Computed values

r2SCAN predicts that Ag3Zn [P63/mmc] has a phonon contribution to the basal-plane electrical resistivity at 300 K of 5.768 micro-ohm cm, a phonon-limited electrical resistivity ρ$_{c}$ at 300 K of 4.142 micro-ohm cm, a λ of 0.314 and a conduction-electron mean free path at 300 K of 19.87 nm. PBEsol predicts that ZrPd3 [I4/mmm] (on the lattice of TaPd3) has a phonon contribution to the basal-plane electrical resistivity at 300 K of 9.512 micro-ohm cm, a phonon-limited electrical resistivity ρ$_{c}$ at 300 K of 9.462 micro-ohm cm, a λ of 0.163 and a conduction-electron mean free path at 300 K of 18.19 nm. PBEsol predicts that CaMg$_{2}$Pt$_{2}$ [I4/mmm] (lattice fixed to that of CaMg$_{2}$Au$_{2}$) has a phonon contribution to the basal-plane electrical resistivity at 300 K of 15.19 micro-ohm cm, a phonon-limited electrical resistivity ρ$_{c}$ at 300 K of 4.766 micro-ohm cm, a λ of 0.228 and a conduction-electron mean free path at 300 K of 17.42 nm. As measured, unstrained LaNi2P2 (I4/mmm) has a resistivity of 152 μΩ cm (polycrystal, 300 K, four-probe ac). r2SCAN predicts that LaNi2P2 [I4/mmm] (+2% biaxial strain in the (001) plane) has a phonon contribution to the basal-plane electrical resistivity at 300 K of 50.51 micro-ohm cm, a phonon-limited electrical resistivity ρ$_{c}$ at 300 K of 29.63 micro-ohm cm, a λ of 0.689 and a conduction-electron mean free path at 300 K of 5.185 nm.